{"formula": "Nb4H7", "sg": "P-43m", "xc": "r²SCAN", "net moment [μB per atom]": 0.0}
{"formula": "LiGeBO4", "sg": "I-4", "xc": "GGA-PBEsol", "rise of pressure for each kelvin at fixed volume and 300 K by PBEsol [MPa/K]": 2.11}
{"formula": "jadeite (NaAlSi2O6)", "sg": "C2/c", "case": "compare: mixture", "experimental value": "volume 10.05 Å³/atom (297 K, diffraction), formation enthalpy -3030.9 kJ/mol (jadeite, 298 K)", "xc": "GGA-PBEsol", "volume in PBEsol [Å³ per atom]": 10.14, "formation energy in PBEsol [eV per atom]": -2.821}
{"formula": "RbTl3S4", "sg": "P4/mcc", "xc": "r2SCAN+rVV10", "bulk modulus [GPa]": 30}
{"formula": "Li2AgBi", "sg": "F-43m", "xc": "r2SCAN+rVV10", "density [g/cm³]": 7.13, "energy above competing phases [meV/atom]": 40, "cohesive energy [eV/atom]": 2.62, "states at Fermi level [per eV per atom]": 0.01}
{"formula": "Mn2CoPt", "sg": "Fm-3m", "xc": "r²SCAN", "volume [Å³ per atom]": 13}
{"formula": "strontium manganese trioxide", "sg": "P63/mmc", "xc": "r2SCAN+U", "energy of formation [eV per atom]": -2.5}
{"formula": "Zr6FeAl2", "sg": "P-62m", "xc": "GGA-PBE", "shear modulus [GPa]": 47.9, "Young's modulus [GPa]": 125}
{"formula": "Li2CrMoO4", "sg": "Imma", "xc": "r2SCAN+U", "energy of formation [eV per atom]": -2.2}
{"formula": "diboron trioxide", "sg": "Cc", "experimental value": "B2O3 (amorphous): density 1.844 g/cm³ (298 K, glass, 18-25 C)", "xc": "HSE", "calculated least direct gap [eV]": 7.95, "density [g/cm³]": 1.84}
{"formula": "Nb5Si3C", "sg": "P63/mcm", "xc": "r²SCAN", "net moment [μB per atom]": 0.0}
{"formula": "MnNiSn", "sg": "F-43m", "xc": "r2SCAN+rVV10", "volume [Å³ per atom]": 17}
{"formula": "NaMn2CrO6", "sg": "Cm", "xc": "r2SCAN+rVV10", "volume [Å³ per atom]": 12}
{"formula": "Na3CoH6", "sg": "Fm-3m", "xc": "r²SCAN", "density [g/cm³]": 2.28, "energy above competing phases [meV/atom]": 20, "cohesive energy [eV/atom]": 2.49}
{"formula": "ZrTi2N3I3", "sg": "Pmmn", "xc": "GGA-PBE", "density [g/cm³]": 4.48, "energy above competing phases [meV/atom]": 35, "cohesive energy [eV/atom]": 5.29}
{"formula": "SrMgSbH", "sg": "P3m1", "xc": "HSE", "calculated band gap [eV]": 2.0}